Task: estimate the r²SCAN+rVV10 result for InIBr (C2).
Answer: electron effective mass me* at 21° from the (001) normal 2.5 m0, electron effective mass along b 2.6 m0 and effective mass of electrons in the [10−1] direction 3.8 m0

Task: estimate the r2SCAN result for SrAsH (R3m).
Answer: electron effective mass in the ab plane 0.44 m0 and electron mass parallel to the c-axis 0.32 m0

Q: What does r²SCAN+rVV10 give for C16H12N8S2 (P-1)?
A: The electron mass in a direction 11° away from the perpendicular to the b–c plane is 5.9 m0, the effective electron mass along a direction 11° from [010] is 14 m0 and the electron effective mass me* at 6° from the (001) normal is 49 m0.

Q: What does r2SCAN give for ZnNa2Cl2F2 (C2/m)?
A: The electron effective mass along b is 0.39 m0, the electron effective mass me* at 10° to [10−1] is 0.48 m0 and the electron effective mass me* at 27° to [101] is 0.53 m0.

Q: What does r2SCAN give for Mg3Ag2Cl8 (C2/m)?
A: The electron effective mass me* at 2° to [10−1] is 0.39 m0, the electron effective mass along b is 0.42 m0 and the electron effective mass me* at 22° from the (001) normal is 0.43 m0.

Q: What does r2SCAN give for RbY(NH2)4 (C2/c)?
A: The electron effective mass along b is 0.47 m0, the me* at 2° from a is 0.49 m0 and the electron effective mass me* at 2° from the (001) normal is 0.52 m0.

Task: estimate the r2SCAN result for Ho2TbLi3Se6 (C2/m).
Answer: a-axis electron effective mass 0.41 m0, electron effective mass along b 0.41 m0 and conduction-band effective mass normal to the (001) plane 0.54 m0

Task: estimate the r²SCAN+rVV10 result for ordered Hg0.75Zn0.25Cl2 (R-3m).
Answer: electron effective mass in the ab plane 0.38 m0 and electron mass parallel to the c-axis 0.42 m0

Q: What does r2SCAN give for TaPuN3 (Pnma)?
A: The electron mass parallel to the c-axis is 1.7 m0, the electron effective mass along b is 1.9 m0 and the a-axis electron effective mass is 3.2 m0.

Q: What does r²SCAN+rVV10 give for PdCs2Se8 (I41/acd)?
A: The electron effective mass in the ab plane is 1.4 m0 and the electron mass parallel to the c-axis is 0.70 m0.

Task: estimate the r²SCAN+rVV10 result for CrPuO6 (C2).
Answer: a-axis electron effective mass 8.0 m0 and electron effective mass along b 15 m0

Task: estimate the r2SCAN result for OsSrLi3N3 (R-3).
Answer: electron effective mass in the ab plane 1.9 m0 and electron mass parallel to the c-axis 2.4 m0

Q: What does r2SCAN give for TlRbGeO3 (P-1)?
A: The electron effective mass me* at 8° to [1−11] is 0.51 m0, the electron effective mass me* at 3° to [1−1−1] is 0.75 m0 and the electron effective mass me* at 17° to [110] is 1.3 m0.

Task: estimate the r2SCAN result for SrTiO3 (P4mm).
Answer: electron effective mass in the ab plane 0.47 m0 and electron mass parallel to the c-axis 5.6 m0
In experiments on SrTiO3 (Pm-3m), the electron mass is 1.5 mₑ (a cyclotron mass, at a low temperature, by quantum oscillations, on electron-doped single crystals) and the electron mass is 1.3 m_e (density-of-states, degenerate n-type, Schottky barrier tunnelling).

Q: What does r2SCAN give for Ba2Sc2B4O11 (C2/c)?
A: The electron mass parallel to the c-axis is 0.77 m0, the effective electron mass along a* is 9.6 m0 and the electron effective mass along b is 23 m0.

Task: estimate the r²SCAN+rVV10 result for C4H6CaN6O8P2 (P21/c).
Answer: a-axis electron effective mass 5.5 m0 and electron effective mass along b 6.5 m0

Task: estimate the r2SCAN result for Sm2O2Te (I4/mmm).
Answer: electron effective mass in the ab plane 2.0 m0 and electron mass parallel to the c-axis 24 m0

Task: estimate the r²SCAN+U+rVV10 result for VInPbCl6 (P312).
Answer: electron effective mass in the ab plane 8.4 m0 and electron mass parallel to the c-axis 4.7 m0

Task: estimate the r²SCAN+U result for UIn2PbBr8 (P-1).
Answer: effective electron mass along a direction 10° from [010] 21 m0

Q: What does r²SCAN+U give for Ca2CrF6 (P21/c)?
A: The me* at 4° from a is 28 m0.

Task: estimate the r²SCAN+rVV10 result for Cs5NbO4F2 (Amm2).
Answer: electron effective mass along b 0.53 m0, electron mass parallel to the c-axis 0.61 m0 and a-axis electron effective mass 0.65 m0

Task: estimate the r²SCAN+rVV10 result for C6H6Br2Cl2CuN4 (P21/c).
Answer: electron effective mass me* at 7° to [101] 3.0 m0, me* at 25° from a 11 m0 and electron effective mass along b 36 m0

Q: What does r2SCAN give for NiAlAm3S7 (P63)?
A: The electron effective mass in the ab plane is 17 m0 and the electron mass parallel to the c-axis is 16 m0.

Task: estimate the r2SCAN result for Cs3GeF7 (P4/mbm).
Answer: electron effective mass in the ab plane 0.57 m0 and electron mass parallel to the c-axis 0.58 m0